Q: What does DFT (PBEsol) give for a Ga-on-Sn substitution (site 2 of 2) in SnC (space group No. 186) (1 in every 16 substituted) (remark: doubtful)?
A: The substitutional energy is 0.28 eV.

Task: estimate the PBE+D3(BJ) result for an isolated sheet of SiSSe (space group No. 156) (5 monolayers) (remark: doubtful).
Answer: work function 5.91 eV

Task: estimate the MACE-MPA-0 (machine-learned potential) result for Na4SeSO8 (space group No. 22).
Answer: volume 14.0 Å³ per atom

Q: What does WC give for the (001) surface of MgTaNbO6 (space group P-421m) (9.2 Å film)?
A: The electron affinity is 5.67 eV.

Q: What does SCAN give for the neutral Si vacancy (site 9 of 9) in ordered Ge0.25Si0.75 (space group No. 6) (24-atom host supercell, Ge-rich regime) (remark: doubtful: it includes the strain energy of another functional's geometry)?
A: The ΔEf is 3.33 eV.

Task: estimate the DFT (PBEsol) result for a (11-20) slab of ordered Ge0.75Sn0.25 (space group No. 156) (4.2-Å-thick slab passivated with hydrogen).
Answer: ionization potential 5.34 eV

Task: estimate the r2SCAN meta-GGA result for a S-on-F substitution in cubic SrF2 (space group No. 225) (1 in every 16 substituted).
Answer: unit-cell edge length a 5.913 Å, average distance from the impurity site to the 4 nearest atoms 2.724 Å and relative change in volume per atom 6.118 %

Task: estimate the r²SCAN+rVV10 result for Cu substituting for Co in D019 MoCo3 (space group P63/mmc) (1 in 18).
Answer: electronic density of states near the Fermi level (within about 0.4 eV) 0.710 states/eV per atom, spin polarization near the Fermi level 7.68 %, net spin magnetic moment per cell 11.08 Bohr magnetons and maximum atom-resolved spin moment 1.130 Bohr magnetons

Task: estimate the DFT (PBE) result for a (0001) slab of Pb2W (space group No. 180) (5.0 Å thick film) (remark: doubtful: it includes the strain energy of another functional's geometry).
Answer: γ_surf 0.27 J/m²

Q: What does rVV10 give for SnSb2Te4 (space group No. 166)?
A: The volume is 34.1 Å³ per atom.
In experiments on it, the volume is 31.94 Å³/atom (diffraction).

Task: estimate the DFT (PBEsol) result for a (10-10) slab of Ga2AlIn3P3As3 (space group No. 157) (18.5 Å thick film).
Answer: ionization potential 4.79 eV

Task: estimate the HSE03 result for a (110) slab of chalcopyrite InCuS2 (space group No. 122) (3.9 Å thick film).
Answer: calculated Eg 2.25 eV
As measured, bulk InCuS2 (chalcopyrite, I-42d) has a band gap of 1.5 eV (298 K).

Q: What does DFT (PBEsol) give for a Fe-on-Co substitution in CoPtO2 (space group No. 166) (1 in every 7 substituted)?
A: The electronic density of states near the Fermi level (within about 0.4 eV) is 0.354 states/eV per atom, the spin polarization near the Fermi level is -30.89 %, the net spin magnetic moment per cell is 0.645 Bohr magnetons and the maximum atom-resolved spin moment is 0.753 Bohr magnetons.

Q: What does DFT (PBEsol) give for a (010) slab of AlSc2YN4 (space group No. 8) (4.7 Å thick film)?
A: The γ_surf is 2.88 J/m².

Q: What does DFT-LDA give for a (10-10) slab of Ni2Ge (space group No. 194) (3.4 Å thick film)?
A: The work function is 4.63 eV.

Task: estimate the DFT (PBEsol) result for a (10-10) slab of Zn3CdMg2O6 (space group No. 157) (14.9 Å thick film).
Answer: electron affinity 4.31 eV